DFT results

At the r2SCAN+U level, Mn3(BO3)2 (Pnnm) shows a largest altermagnetic band splitting of 0.18 eV, an average altermagnetic spin splitting of 0.035 eV and an energy by which the lowest altermagnetic ordering is favored over its best non-AM competitor of 0.3 meV per magnetic atom. At the r²SCAN level, NaBiTi2O6 (NBT) (Cmc21) shows an ε∞ of 5.33. According to the Hubbard-I limit (on PBEsol, with multiplets scaled to measurement), Eu2O2(SO4) (europium oxysulfate) (C2/c) has a valence-band-to-4f charge-transfer energy of 3.31 eV and a lanthanide valence in the Hubbard-I approximation of 3. At the r²SCAN level, Lu5Ni2Sb (I4/mcm) shows an atomic volume of 22.4 Å³/atom.